GaIn2NaI4 (P2/m, #10)
functional: vdW-DF-C09
calculated largest spacing between adjacent energy levels near the Fermi level: 1.384 eV
calculated energy gap between occupied and unoccupied states: 1.384 eV

4H-ZnS (P63mc)
functional: HSE06+SOC
calculated largest spacing between adjacent energy levels near the Fermi level: 3.409 eV
calculated energy gap between occupied and unoccupied states: 3.409 eV
lab value: band gap 3.85 eV (4H)

AlIn3Sb4 (Pm, #6), neutral In antisite on the Al site (In_Al), 32-site supercell
functional: GW (G₀W₀@r2SCAN)
calculated largest spacing between adjacent energy levels near the Fermi level: 0.594 eV
calculated energy gap between occupied and unoccupied states: 0.594 eV

tantalum pentoxide (Ta2O5) (Pmmn, #59), Cr substituting for Ta (Cr_Ta), 25% Cr doping
functional: GW (G₀W₀@r2SCAN)
calculated largest spacing between adjacent energy levels near the Fermi level: 2.358 eV
calculated energy gap between occupied and unoccupied states: 2.358 eV
lab value: undoped Ta2O5 (phase not stated): band gap 4.0 eV

Au2MgO4 (C2/c, #15), neutral Mg antisite on the Au site (Mg_Au), 28-site supercell
functional: DD-r2SCANH
calculated largest spacing between adjacent energy levels near the Fermi level: 2.723 eV
calculated energy gap between occupied and unoccupied states: 0.000 eV

InNaCs2H6 (Fm-3m, #225), neutral missing Cs atom (V_Cs), 40-site supercell
functional: RS-DDH
calculated largest spacing between adjacent energy levels near the Fermi level: 1.979 eV
net μ_spin per cell: 1 μ_B
maximum site-projected spin moment: 0.023 μ_B

Zn2Hg2MgS5 (R3m, #160), neutral O interstitial defect (O_i), 30-site supercell
functional: GGA-PBEsol
calculated largest spacing between adjacent energy levels near the Fermi level: 0.725 eV
calculated energy gap between occupied and unoccupied states: 0.725 eV

NiAs-type MgTe (P63/mmc), Si substituting for Te, 1 in 24
functional: HSE06
calculated largest spacing between adjacent energy levels near the Fermi level: 0.895 eV
calculated energy gap between occupied and unoccupied states: 0.895 eV
net μ_spin per cell: 2 μ_B
maximum site-projected spin moment: 0.792 μ_B
lab value: undoped MgTe (phase not stated): band gap 3.5 eV (approximate)

MnLaCsCl6 (P312, #149), In substituting for Mn (In_Mn), 1 of 6 replaced
functional: HISS
remark: doubtful
calculated largest spacing between adjacent energy levels near the Fermi level: 2.465 eV

Al3GaP3As (Cm, #8), B substituting for Ga (B_Ga), 1 of 4 replaced
functional: r2SCAN+rVV10
calculated largest spacing between adjacent energy levels near the Fermi level: 1.656 eV
calculated energy gap between occupied and unoccupied states: 1.656 eV

Ge3Si3N8 (R3, #146), Bi substituting for Ge (Bi_Ge), 1 of 6 replaced
functional: DD-RSH-CAM
remark: doubtful
calculated largest spacing between adjacent energy levels near the Fermi level: 1.734 eV

Sr2AsCl (R-3m, #166), neutral Li interstitial defect (Li_i), 28-site supercell
functional: HSE06
calculated largest spacing between adjacent energy levels near the Fermi level: 1.946 eV
calculated energy gap between occupied and unoccupied states: 0.000 eV

vacancy-ordered double perovskite cesium tellurium bromide (Fm-3m, #225), Se substituting for Br (Se_Br), 1 of 24 replaced
functional: DSH
calculated largest spacing between adjacent energy levels near the Fermi level: 1.911 eV
net μ_spin per cell: 1 μ_B
maximum site-projected spin moment: 0.279 μ_B
lab value: undoped Cs2TeBr6 (Fm-3m): optical gap 2.68 eV (powder, UV-visible absorption)

Zn2Cd2S3Se (R3m, #160)
functional: HSE06
calculated largest spacing between adjacent energy levels near the Fermi level: 1.499 eV
calculated energy gap between occupied and unoccupied states: 1.499 eV

Zn2MgS2Se (Imm2, #44), Sb substituting for Mg (Sb_Mg), 1 of 9 replaced
functional: GW (G₀W₀@r2SCAN)
remark: doubtful
calculated largest spacing between adjacent energy levels near the Fermi level: 1.136 eV

VSr3Si2O8 (P-3m1, #164)
functional: BEEF-vdW
calculated largest spacing between adjacent energy levels near the Fermi level: 1.630 eV
calculated energy gap between occupied and unoccupied states: 1.630 eV

Ga4Ba2PSe7 (P2, #3), pair in the far arrangement
functional: HSE06
calculated largest spacing between adjacent energy levels near the Fermi level: 1.018 eV
calculated energy gap between occupied and unoccupied states: 0.783 eV
net μ_spin per cell: 2 μ_B
maximum site-projected spin moment: 0.457 μ_B
pair interaction energy (negative = attractive): -0.002 eV

SnIn2SrO6 (R3, #146), Ga substituting for Sn (Ga_Sn), 1 of 4 replaced
functional: HSE06
calculated largest spacing between adjacent energy levels near the Fermi level: 2.240 eV
calculated energy gap between occupied and unoccupied states: 0.739 eV
net μ_spin per cell: 1 μ_B
maximum site-projected spin moment: 0.290 μ_B

stannite copper zinc germanium sulfide, Cd substituting for Ge (Cd_Ge), 1 of 4 replaced
functional: HSE06
calculated largest spacing between adjacent energy levels near the Fermi level: 1.031 eV
calculated energy gap between occupied and unoccupied states: 0.000 eV
maximum site-projected spin moment: 0.120 μ_B
lab value: undoped Cu2ZnGeS4 (stannite, I-42m): band gap 2.25 eV (300 K, direct)

Ag2BaGeS4 (I222, #23), neutral missing S atom (V_S), 32-site supercell
functional: r2SCANh
calculated largest spacing between adjacent energy levels near the Fermi level: 2.003 eV
calculated energy gap between occupied and unoccupied states: 2.003 eV
lab value: undoped Ag2BaGeS4 (tetragonal, I-42m): band gap 2.12 eV

Pb7S2Te5 (P-1, #2)
functional: GGA-PBEsol
calculated largest spacing between adjacent energy levels near the Fermi level: 0.447 eV
calculated energy gap between occupied and unoccupied states: 0.447 eV

LaSF (P63/mmc)
functional: WC
calculated largest spacing between adjacent energy levels near the Fermi level: 1.724 eV
calculated energy gap between occupied and unoccupied states: 1.724 eV
lab value: LaSF (P4/nmm): optical gap 2.8 eV (at an unstated temperature)

HfLaNO2 (I212121, #24), neutral missing N atom (V_N), 30-site supercell
functional: HSE06
remark: doubtful: the moment doesn't fit the electron count, so bands are partly filled on this k-mesh
calculated largest spacing between adjacent energy levels near the Fermi level: 1.434 eV
calculated energy gap between occupied and unoccupied states: 0.000 eV
net μ_spin per cell: 0.503 μ_B
maximum site-projected spin moment: 0.110 μ_B
lab value: undoped HfLaNO2 (Pnma): band gap 3.35 eV

LaFI2, freestanding sheet
functional: r2SCAN+rVV10
calculated largest spacing between adjacent energy levels near the Fermi level: 3.088 eV
calculated energy gap between occupied and unoccupied states: 3.088 eV

lutetium orthovanadate (LuVO4) (C2/c, #15), Re substituting for Lu (Re_Lu), 1 of 4 replaced
functional: vdW-DF-cx
remark: doubtful: the moment doesn't fit the electron count, so bands are partly filled on this k-mesh
calculated largest spacing between adjacent energy levels near the Fermi level: 1.525 eV
calculated energy gap between occupied and unoccupied states: 0.000 eV
lab value: undoped LuVO4 (I41/amd): band gap 3.79 eV (normal-incidence reflectance maximum)

tetragonal SiS2 (I-42d), Nb substituting for Si, 1 in 8
functional: GGA-PBEsol
remark: doubtful
calculated largest spacing between adjacent energy levels near the Fermi level: 1.416 eV

wadsleyite-type zinc silicate, Mn substituting for Si (Mn_Si), 1 of 4 replaced
functional: r²SCAN
calculated largest spacing between adjacent energy levels near the Fermi level: 0.810 eV
calculated energy gap between occupied and unoccupied states: 0.785 eV
lab value: undoped Zn2SiO4 (willemite, R-3): band gap 5.4 eV

CuGaO2 (Pna21)
functional: r²SCAN
calculated largest spacing between adjacent energy levels near the Fermi level: 0.300 eV
calculated energy gap between occupied and unoccupied states: 0.300 eV
lab value: optical gap 1.47 eV (at an unstated temperature, by diffuse reflectance, on a powder)

wurtzite GaP (P63mc), Se substituting for Ga, 6.25% Se
functional: HSE06
remark: doubtful
calculated largest spacing between adjacent energy levels near the Fermi level: 0.578 eV
lab value: GaP (wurtzite, P63mc): band gap 2.13 eV (nanostructure, 4 K)

RuAgKF6 (P312, #149), neutral He interstitial defect (He_i), 27-site supercell
functional: HSE06
remark: doubtful: the cells may differ in a second way, such as a distortion that only some of them made, so their differences needn't come from the stated change
calculated largest spacing between adjacent energy levels near the Fermi level: 2.422 eV
calculated energy gap between occupied and unoccupied states: 2.422 eV
maximum site-projected spin moment: 1.372 μ_B

Hf2PtSe3Te3, S substituting for Se (site 2 of 3) in a sheet, 1 in 9
functional: HISS+SOC
calculated largest spacing between adjacent energy levels near the Fermi level: 0.922 eV
calculated energy gap between occupied and unoccupied states: 0.922 eV

M-type gadolinium tantalate (C2/c, #15), Nb substituting for Ta (Nb_Ta), 1 of 4 replaced
functional: GGA-PBEsol
calculated largest spacing between adjacent energy levels near the Fermi level: 3.381 eV
calculated energy gap between occupied and unoccupied states: 3.381 eV